At the PET-MAD-S 1.6 (machine-learned potential) level, SrSnS3 in R3m shows an energy of formation of -0.9 eV per atom. At the PBE+D3(BJ) level, TiSSe in P6_3mc shows an energy of formation of -1.1 eV per atom. At the PET-OMat-S (machine-learned potential) level, SbTlSe2 in R-3m shows a volume of 29 Å³ per atom. When SbTlSe2 (Cmmm) is measured, the volume is 28.21 Å³/atom (diffraction). According to PBE+U, AgCoAsO4 in P21/c has a net moment of 0.0 μB per atom. According to DFT-PBEsol, In3AlGa2P6 in P31m (-2% (0001) biaxial strain) (remark: doubtful) has a static permittivity of 12. According to PBE+U, LiFeS2O8 in C2/m (ε_biax = +1.5% in the (100) plane, all other strains zero) has a largest spin moment on one atom of 4.177 μB. Experiment gives unstrained LiFeS2O8 (P21/c) an ordered moment of 4.33 μB (for Fe, 1.85 K, neutron powder diffraction). According to PET-OMat-S (machine-learned potential), VTaC2 in I4_1/amd (-1% uniaxial deformation along [100]) has a volume of 10 Å³ per atom. According to DFT-PBE, Ga3AlN4 in Cmmm (constrained to the Sc3AlN4 lattice) has a mean distance to the nearest neighbour of 2.158 Å and a mean distance from the Ga site to its 6 nearest neighbours of 2.228 Å. At the DFT-r2SCAN level, Mn3Ga in Pm (+0.75% (001) biaxial strain) shows a density of states within about 0.2 eV of the Fermi level of 0.802 states/eV per atom and a largest spin moment on one atom of 3.107 μB. Experiment gives unstrained Mn3Ga (I4/mmm) an ordered moment of 2 μB (powder, for Mn, neutron diffraction). According to HSEsol, a 2D form of CoVS2Br2 (under an in-plane biaxial strain of +0.75%) has a largest spin moment on one atom of 1.921 μB. At the HSE06@PBE level, rhombohedral WS2 shows a calculated band gap of 1.3 eV. In the lab, WS2 (R3m) shows an optical gap of 2.07 eV (3R). According to MACE-MPA-0 (machine-learned potential), PbGe7 in I-42m has a bulk modulus of 58 GPa. At the DFT-PBE level, SiC3 in P-4m2 shows a bulk modulus of 276 GPa. At the DFT-PBE level, InGaScAlO6 in Cm shows a lattice constant a of 12.99 Å, a lattice constant b of 3.200 Å, a lattice constant c of 6.007 Å, a density of 4.791 g/cm³, a mean distance to the nearest neighbour of 1.882 Å and a β of the conventional cell of 101.9 °. According to PBE+D4, GaBNAs in P-6m2 has a volume of 16 Å³ per atom. At the DFT-PBE level, TiMoN2 in P3m1 (-3% (0001) biaxial strain) shows a volume of 10 Å³ per atom. According to DFT-PBEsol, TaRhCo2 in P4/mmm has a density of 13.35 g/cm³, a mean distance to the nearest neighbour of 2.597 Å, a lattice constant a of 3.706 Å, a lattice constant c of 3.640 Å and a mean distance from the Rh site to its 12 nearest neighbours of 2.605 Å. At the vdW-DF-C09 level, Ge2SbGaTe5 in P3m1 shows a density of states within about 0.2 eV of the Fermi level of 0.263 states/eV per atom. According to DFT-PBEsol, WMo3O8 in Pmm2 has a mean electron mass of 0.61 electron masses. According to DFT-PBE, BaCuNiP2 in I-4m2 has a density of states within about 0.2 eV of the Fermi level of 0.616 states/eV per atom. At the PET-OMat-S (machine-learned potential) level, MoFeNi in P3m1 shows a volume of 13 Å³ per atom. At the DFT-PBEsol level, Ba2PbP2 in Cmc2_1 (remark: doubtful: the gap is so narrow that the bands may be inverted) shows a mean electron mass of 0.35 electron masses. At the DFT-PBEsol level, CoPdNi2Ge4 in Pm shows a density of states within about 0.2 eV of the Fermi level of 0.325 states/eV per atom. At the DFT-PBEsol level, Al4AsSb3 in I-42m (+2.4% biaxial strain in the (001) plane) (remark: without LO-TO splitting) shows a top optical phonon of 333 cm⁻¹.